Calculated properties

crystal  symmetry  case  functional  remark  result  observed
KIrS₂  P-3m1, #164  -  r2SCAN+D3(BJ)  -  calculated smallest direct gap 1.713 eV  -
Pt₄In  Imma, #74  -  HSE03  -  calculated band gap 0.00 eV  -
C₁₈H₁₅NO₂  P2₁, #4  pressurized to 1.5 GPa  r2SCAN+D4  -  volume 8.4 Å³ per atom  C18H15NO2 (P21) at ambient pressure: volume = 9.53 Å³/atom (193 K, diffraction)
Y2Re2CSi2  C2/m  -  DFT (r2SCAN)  -  volume 17.1 Å³ per atom  -
SnMgSSe  -  two-dimensional crystal  WC  doubtful  ionization potential 5.75 eV  -
Pb₂H₃Cl  P-3m1, #164  -  DFT (r2SCAN)  -  volume 16.9 Å³ per atom  -
phi-AgIn₂  I4/mcm, #140  +1.5% strain applied along the [001] axis  r2SCAN+SOC  -  volume 22.5 Å³ per atom  unstrained AgIn2 (I4/mcm): volume = 22.17 Å³/atom (diffraction)
BaSn2O5  C2/m  -  rigid-ion Morse (force field)  -  bulk modulus 91 GPa  -
boron iodide  P6₃/m, #176  pressurized to 2 GPa  optB86b-vdW  -  mean electron mass 1.11 electron masses  -
Ge7Si  P-43m  -  GFN1-xTB (tight binding)  -  Poisson's ratio (Hill average) 0.291; Vickers hardness (empirical estimate) 5.111 GPa; longitudinal speed of sound in a polycrystal 4.976 km/s; transverse speed of sound in a polycrystal 2.702 km/s; elastic Debye temperature 311.1 K  -
triiron silicide  Fm-3m, #225  +1.2% strain applied along the [001] axis  hybrid DFT (HSE06)  -  calculated band gap 0.00 eV  unstrained Fe3Si (Fm-3m): band gap = 0 eV (metallic, no gap)
NaFeClBr₃  P1, #1  -  N12  -  net moment 0.00 μB per atom  -